Simulation summary

Calculations on MgLa2 (Cmcm) with rev-vdW-DF2 yield a calculated bandgap energy of 0.0 eV.
Calculations on La2GaNiB2N2 (P-4m2) with HSE06 yield a lowest zone-center optical phonon frequency (negative if imaginary) of 107.2 1/cm.
With PBEsol, we obtain for Mg2PtSi (P63/mmc) (on the lattice of Mg2PtAl) a ρ(300 K) of 16 μΩ·cm.
Calculations on InAsS3Se (P1) with r2SCAN yield a lowest zone-center optical phonon frequency (negative if imaginary) of 58.43 1/cm, a relative permittivity εr (electronic contribution, averaged over directions) of 5.612 and an orientationally averaged refractive index in the long-wavelength limit of 2.369.
Calculations on YZnNiGe2 (I-4m2) with r2SCAN yield a mean density of states in a window of roughly ±0.2 eV centred on EF of 0.222 states/eV per atom, a direction-averaged ωp of 4.123 eV, a basal-plane Drude plasma energy ħω_p of 4.373 eV, a c-axis Drude plasma frequency of 3.569 eV, a ρ0λ averaged over transport directions of 20.76 10⁻¹⁶ Ω m² and a basal-plane ρλ of 19.43 10⁻¹⁶ Ω m².
Calculations on BaTiN2 (P4/nmm) with LDA yield a volume of 15 Å³ per atom.
With r2SCAN, we obtain for Y2CoPtB (P4/mmm) a volume of 18 Å³ per atom.
Calculations on CaMg2SeS2 (Immm) with PBEsol yield a relative permittivity εr (electronic contribution, averaged over directions) of 5.786 and an orientationally averaged refractive index in the long-wavelength limit of 2.405.
With DSH, we obtain for GaAl2N3 (C222) a calculated direct band gap of 5.192 eV. As measured, GaAl2N3 (alloy, P63mc) has a band gap of 4.87 eV (film, optical transmittance and reflectance).
Calculations on Ba2CaSrTaNbO9 (P3m1) with N12 yield a calculated bandgap energy of 3.2 eV.
Calculations on Ta3ZrVN5 (P3m1) with r2SCAN yield a D_calc of 11.79 g/cm³, a mean distance to the closest neighbouring atom of 2.189 Å, an a of 2.937 Å, a lattice parameter c of 14.23 Å and a ⟨d⟩ from the Zr site to its 6 NNs of 2.305 Å.
With PBEsol, we obtain for Y4As3Sb (Cmmm) a formation enthalpy of -1.5 eV/atom.
Calculations on Sc2NbZn (P4/mmm) (-1.2% biaxial strain in the (100) plane) with PET-OMat-S (machine-learned potential) yield a volume of 19 Å³ per atom.
Calculations on cubic CdS (F-43m) (+3% biaxial strain in the (111) plane, other dimensions held) with LDA yield a calculated bandgap energy of 0.6 eV. Measurements on unstrained CdS (sphalerite, F-43m) find a band gap of 2.42 eV (298 K).
Calculations on InGa4As2Sb3 (Imm2) (+2% biaxial strain in the (001) plane) with PBEsol (remark: doubtful: the gap is so narrow that the bands may be crossed or inverted) yield a calculated direct band gap of 0.039 eV.
Calculations on chalcopyrite ZnSiAs2 with PBEsol yield a volume of 21 Å³ per atom.
Calculations on MgBe2Te3 (Cc) with r2SCAN yield a volume of 26 Å³ per atom.
With PET-OMAD-S (machine-learned potential), we obtain for GaAl2P3 (C2221) (remark: without LO-TO splitting) a highest phonon wavenumber at q = 0 (without LO–TO splitting) of 438 1/cm.
Calculations on Ti3Al5 (Pmmm) with HSE06 yield a lowest zone-center optical phonon frequency (negative if imaginary) of 192.6 1/cm.
With PET-OMAD-S (machine-learned potential), we obtain for RbCsY2Se4 (P-6m2) a formation enthalpy of -1.8 eV/atom.
With r2SCAN, we obtain for BaPbF6 (R-3) (+6.75% shear strain between [1-100] and [0001]) an E_strained − E_unstrained of 3.392 meV/atom and a shear stress τ of 1.086 GPa.
With PBEsol, we obtain for Sc2Ga (I4/mmm) a volume of 20 Å³ per atom.
With r2SCAN, we obtain for MnZrF6 (R-3) (on the lattice of MnVF6) (remark: without LO-TO splitting) a highest phonon wavenumber at q = 0 (without LO–TO splitting) of 621 1/cm.
With PET-OMat-S (machine-learned potential), we obtain for La2Pd2GeAs (P-6m2) (at 2 GPa) a lowest zone-center optical phonon frequency (negative if imaginary) of -37.02 1/cm.
With r²SCAN+D3(BJ), we obtain for RbCsMgCl4 (I4mm) (remark: doubtful: it includes the strain energy of another functional's geometry) a formation enthalpy of -2.3 eV/atom.
With r2SCAN, we obtain for Hf2InN (P63/mmc) a lowest zone-center optical phonon frequency (negative if imaginary) of 51.24 1/cm.
Calculations on CaCu4Sn (F-43m) with HSE06 yield a volume of 16 Å³ per atom.
Calculations on Rb2CuAuC4 (Pmmm) (at 1 GPa) with r2SCAN yield a volume of 24 Å³ per atom.
With PBEsol, we obtain for HgPAs (R3m) (remark: doubtful: the gap is so narrow that the bands may be crossed or inverted) a calculated bandgap energy of 0.0 eV.
With PET-OMat-S (machine-learned potential), we obtain for Ti3Si (Cmcm) a volume of 16 Å³ per atom.
Calculations on CaTlSeBr (R3m) with LDA (VWN) yield a harmonic mean of the directional hole effective masses of 0.497 m_0.
Calculations on CaLaPd (I4mm) with HISS+SOC yield a calculated bandgap energy of 0.0 eV.